α-titanium [P6_3/mmc] | DFT-PBEsol | volume per atom: 16.6 Å³ per atom; vs lab value: volume = 17.66 Å³/atom (diffraction)
trigonal Al3NP2 [P3m1], -1.6% (11-20) biaxial strain | DFT-PBEsol | volume per atom: 16.5 Å³ per atom
B19 IrW, -0.75% (001) biaxial strain | DFT-PBEsol | volume per atom: 14.6 Å³ per atom; vs lab value: unstrained IrW (Pmma): volume = 14.78 Å³/atom (diffraction)
tetragonal NiCaBN [P4/nmm] | DFT (r2SCAN) | volume per atom: 11.7 Å³ per atom
cubic WNb [Pm-3m] | DFT (LDA) | volume per atom: 16.2 Å³ per atom
B3 zinc oxide, -2.4% [110] uniaxial strain | DFT-PBEsol | volume per atom: 11.7 Å³ per atom; vs lab value: unstrained ZnO (P63mc): volume = 11.90 Å³/atom (298 K, diffraction)
NiAs-type nickel bismuthide | SCAN | volume per atom: 19.1 Å³ per atom
tetragonal AlBAs2 [P-4m2], +1% (001) biaxial strain | DFT-PBEsol | volume per atom: 18.2 Å³ per atom
anti-NiAs-type niobium nitride | AM05 | volume per atom: 10.4 Å³ per atom; vs lab value: volume = 10.55 Å³/atom (diffraction)
tetragonal ordered Sn0.5Ge0.5O2 [I-4m2], -3% (100) biaxial strain | rigid-ion Morse (force field) | volume per atom: 11.2 Å³ per atom
bcc vanadium, pressurized to 4 GPa | DFT (LDA) | volume per atom: 12.4 Å³ per atom; vs lab value: V (Im-3m) at ambient pressure: volume = 13.86 Å³/atom (diffraction)
Ruddlesden-Popper strontium orthotitanate, pressurized to 2 GPa | rigid-ion Morse (force field) | volume per atom: 13.6 Å³ per atom; vs lab value: Sr2TiO4 (I4/mmm) at ambient pressure: volume = 13.58 Å³/atom (diffraction)